Computed values

MgAl₂HfO₆ (P4/mmm) (external pressure of 6 GPa) was studied in PET-OMAD-S (machine-learned potential), where its min. optical phonon freq. at Γ (imag. as negative) equals -212.0 cm-1.

Sc₂GaBiO₆ (Cm) was studied in SevenNet-0 (machine-learned potential), where its min. optical phonon freq. at Γ (imag. as negative) equals -52.50 cm-1.

2H-SnS₂ (P3̄m1) was studied in PBE+D3(BJ), where its V/N equals 22.5 Å³ per atom.

Within HSE06@PBE, rock-salt SrO (uniaxial strain ∥ [001]: +2%) is found to have a theoretical VBM–CBM gap of 4.97 eV. In the lab, unstrained SrO (Fm-3m) shows a band gap of 5.8 eV.

ordered Ge₀.₅Si₀.₅O₂ (I4̄) was studied in DFT (PBEsol), where its electron effective mass equals 0.55 m_e.

SrCaTiZrO₆ (F4̄3m) was studied in DFT (PBEsol), where its V/N equals 12.7 Å³ per atom.

Within PBE+D3(BJ), ZrSnS₂Se₂ (P3m1) (constrained to the TiSnS₂Se₂ lattice) is found to have an average nearest-neighbor distance of 2.585 angstrom and a mean distance between the zirconium site and the 6 closest atoms of 2.599 angstrom.

TiCl₄ (P2/c) (under biaxial strain of -2.4% in the (001) plane) was studied in hybrid DFT (HSE06), where its theoretical VBM–CBM gap equals 3.63 eV.

Within DFT (PBEsol), cuprite Cu₂O (under biaxial strain of +1.5% in the (001) plane) is found to have a min. optical phonon freq. at Γ (imag. as negative) of 64.18 cm-1.

Within PBE+U, Rb₂In₂V₂O₇ (P3̄1m) is found to have a formation energy per atom of -2.10 eV per atom.

SnC (P6₃/mmc) was studied in rev-vdW-DF2 (remark: without LO-TO splitting), where its highest optical phonon frequency at Γ equals 704 cm-1.

Within PW91, Ga₃AsSb₂ (P3m1) is found to have a DOS at the Fermi level of 0.033 states/eV per atom.

Cs₂S₃ (Cmc2₁) was studied in DFT (PBEsol), where its V/N equals 33.1 Å³ per atom. Experiment gives it a volume of 34.21 Å³/atom (diffraction).

NbO₂ (Pa3̄) was studied in DFT (PBEsol), where its DOS near E_F (about ±0.4 eV) equals 0.813 states/eV per atom.

Within PBE+D3(BJ), Hf₂ZrSe₅Te (Cm) (under biaxial strain of +3% in the (100) plane) is found to have a lattice parameter a of 13.77 angstrom, a lattice parameter b of 3.856 angstrom, a c lattice constant of 9.256 angstrom, a mass density of 6.884 g/cc, an average nearest-neighbor distance of 2.685 angstrom and a minimum distance from Se to its nearest neighbors of 2.642 angstrom.

ZrPtS₄ (C2/m) (uniaxial strain ∥ [001]: +0.8%) was studied in PET-OMAD-S+D3(BJ) (machine-learned potential) (remark: without LO-TO splitting), where its highest optical phonon frequency at Γ equals 354 cm-1.

GeSi3 (P-4m2) was studied in revPBE, where its theoretical E_g (direct) equals 0.650 eV.

ordered GaP₀.₂₅As₀.₇₅ (Pmm2) was studied in DFT (PBEsol), where its formation energy per atom equals -0.33 eV per atom.

ordered Hf₀.₅Ti₀.₅O₂ (I4̄m2) (under biaxial strain of -1% in the (100) plane) was studied in DFT (PBE), where its V/N equals 12.8 Å³ per atom.

Within GFN1-xTB (tight binding), ordered Sn₀.₁₂₅Si₀.₈₇₅ (Pm) (under biaxial strain of -0.5% in the (001) plane) is found to have a theoretical VBM–CBM gap of 0.29 eV.

Within DFT (r2SCAN), HfTi₂W₃N₆ (P3m1) (under biaxial strain of +1% in the (0001) plane) is found to have a V/N of 10.4 Å³ per atom.

Within DFT (PBEsol), GaAlO₃ (R32) (ordered R32 structure with 29% unlike-atom pairs) is found to have a V/N of 9.2 Å³ per atom.

ordered Ga₀.₄Al₀.₆As (R3m) was studied in GFN1-xTB (tight binding), where its bulk modulus K equals 63 GPa.

ordered Cd₀.₅Zn₀.₅O (P3m1) (under biaxial strain of -0.75% in the (0001) plane) was studied in DFT (PBEsol), where its ε_zz (z normal to the (0001) plane) equals 0.726 %.

Ta₂Nb₂CN₃ (I4/mmm) was studied in optB88-vdW, where its DOS near E_F (about ±0.2 eV) equals 0.466 states/eV per atom.

A 2D sheet of Sb₂SeTe₂ (biaxial strain ε_∥ = +0.75%) was studied in DFT (PBE), where its reciprocal of the direction-averaged inverse hole effective mass equals 0.583 m_e.

Within PBE+U, Li₂FeZrF₈ (I4̄) is found to have a lattice parameter a of 5.082 angstrom and a c lattice constant of 10.31 angstrom.

Within PET-MAD-S 1.6 (machine-learned potential), ordered Sn₀.₂₅Ge₀.₇₅Se (C2/m) is found to have a bulk modulus K of 51 GPa.

AlB4As5 (R3m) was studied in rev-vdW-DF2, where its DOS near E_F (about ±0.2 eV) equals 0.061 states/eV per atom.

Within DFT (PBEsol), NbN (P6₃mc) is found to have a V/N of 12.9 Å³ per atom. Measurements on NbN (Fm-3m) find a volume of 10.52 Å³/atom (diffraction).

Within PBE+D3, rhombohedral SbI₃ (R3̄) (under biaxial strain of +1% in the (0001) plane) is found to have an energy relative to the unstrained structure of 0.874 meV atom⁻¹ and a half-trace of the in-plane stress tensor (compression negative) of 0.336 GPa.

orthorhombic GeS ([001] axis strained by +2%, remaining dimensions unchanged) was studied in GLLB-SC (remark: doubtful), where its electron effective mass equals 0.30 m_e.